Formula, Space group, Method, Remark, Highest Γ-point phonon frequency [cm⁻¹], experimental value
CdI2-type ZrSe2, -, r2SCAN+rVV10, without LO-TO splitting, 251, -
tetragonal BiOBr, -, vdW-DF3-opt2, without LO-TO splitting, 449, -
CsCl-type TlCl, -, r2SCAN meta-GGA, without LO-TO splitting, 46, zone-centre TO phonon = 63.2 cm⁻¹
Ti3GeC2, P63/mmc, OFR2, without LO-TO splitting, 672, "highest zone-centre phonon = 664 cm⁻¹ (highest Raman-active mode, A1g, Raman spectroscopy)"
spinel ZnGa2O4, -, BLYP, without LO-TO splitting, 644, "highest zone-centre phonon = 706 cm⁻¹ (powder, Raman)"
Ta4AlC3 MAX phase, -, DFT-LDA, without LO-TO splitting, 738, "highest zone-centre phonon = 685 cm⁻¹ (α, highest Raman-active mode, E1g, Raman spectroscopy)"
NdVO4, I41/amd, revPBE, without LO-TO splitting, 847, "highest zone-centre phonon = 871 cm⁻¹ (zircon, single crystal, 298 K, A1g, highest Raman-active mode)"
ZnCo2O4, Fd-3m, vdW-DF-cx, without LO-TO splitting, 695, "ZnCo2O4 (spinel, Fd-3m): highest zone-centre phonon = 686.31 cm⁻¹ (A1g, highest Raman mode, cation-disordered electrodeposited film, Raman spectroscopy)"
Be, P63/mmc, HSE06+D3, without LO-TO splitting, 770, -
bunsenite (NiO), -, HSEsol, without LO-TO splitting, 404, "highest zone-centre phonon = 399 cm⁻¹ (at room temperature, by infrared reflectivity, on a single crystal)"
marshite (CuI), -, r2SCAN meta-GGA, without LO-TO splitting, 130, "highest zone-centre phonon = 133 cm⁻¹ (single crystal, 80 K, Raman)"
Na2Ti3O7, P2_1/m, "r2SCAN, harmonic", without LO-TO splitting, 910, -
rock-salt PbS, -, RPBE, "negative for an imaginary frequency, so the structure is unstable in this method; without LO-TO splitting", -27, highest zone-centre phonon = 65 cm⁻¹ (at 300 K)
MgAl2O4 spinel, Fd-3m, r2SCAN+D4, without LO-TO splitting, 776, "highest zone-centre phonon = 768 cm⁻¹ (cubic spinel, single crystal, confocal Raman)"
scheelite SrWO4, -, B3LYP, without LO-TO splitting, 933, highest zone-centre phonon = 921 cm⁻¹ (room-temperature Raman scattering)
tetragonal Na3PS4, -, DFT (PBEsol), without LO-TO splitting, 551, "highest zone-centre phonon = 570 cm⁻¹ (powder, 100 K, Raman)"
wurtzite GaN, -, DFT-LDA, without LO-TO splitting, 699, "highest zone-centre phonon = 692 cm⁻¹ (300 K, inelastic x-ray scattering)"
rock-salt PbTe, Fm-3m, DFT (PBEsol), without LO-TO splitting, 45, "highest zone-centre phonon = 31.7 cm⁻¹ (a transverse optical mode, at 300 K)"
cubic BaZrO3, Pm-3m, B3LYP, without LO-TO splitting, 480, "highest zone-centre phonon = 516 cm⁻¹ (cubic perovskite, single crystal, infrared reflectivity with Kramers-Kronig analysis)"
TiS3, P2_1/m, r2SCAN meta-GGA, without LO-TO splitting, 573, "highest zone-centre phonon = 559 cm⁻¹ (type B, Ag diatomic stretching mode, Raman scattering)"
PbF2, Fm-3m, B3LYP, without LO-TO splitting, 239, "highest zone-centre phonon = 257 cm⁻¹ (300 K, Raman scattering)"
Ba3V2O8, R-3m, "PET-MAD, harmonic, on a structure that the potential relaxed and DFT didn't", without LO-TO splitting, 848, -
anosovite-type Ta3N5, -, DFT (PBE), without LO-TO splitting, 865, "Ta3N5 (orthorhombic Ta3N5, Cmcm): highest zone-centre phonon = 910 cm⁻¹ (film, 300 K, Raman spectroscopy)"
ZnAl2O4 spinel, -, DFT (PBEsol), without LO-TO splitting, 752, "highest zone-centre phonon = 758 cm⁻¹ (single crystal, Raman)"
rock-salt LaS, -, revPBE+D3, without LO-TO splitting, 273, -
anatase TiO2, -, B3LYP, without LO-TO splitting, 625, "highest zone-centre phonon = 639 cm⁻¹ (anatase, powder, Raman)"
rock-salt LiBr, Fm-3m, optB88-vdW, without LO-TO splitting, 163, "LiBr (Fm-3m): highest zone-centre phonon = 170 cm⁻¹ (film, far-infrared transmission)"
rutile SnO2, P42/mnm, HSEsol, without LO-TO splitting, 792, "highest zone-centre phonon = 776 cm⁻¹ (rutile, single crystal, B2g, Raman)"
zinc-blende GaAs, F-43m, OFR2, without LO-TO splitting, 266, highest zone-centre phonon = 268.2 cm⁻¹ (far-infrared ellipsometry)
cubic SrTiO3, Pm-3m, revPBE, without LO-TO splitting, 495, "highest zone-centre phonon = 546.1 cm⁻¹ (cubic perovskite, single crystal, 300 K, FTIR reflectivity)"
rock-salt NbC, Fm-3m, revPBE+D3, without LO-TO splitting, 556, "zone-centre TO phonon = 17 THz (zone-centre optical mode, TO and LO not distinguished)"
rock-salt RbF, -, PBE0, without LO-TO splitting, 140, highest zone-centre phonon = 156 cm⁻¹ (far-infrared reflection)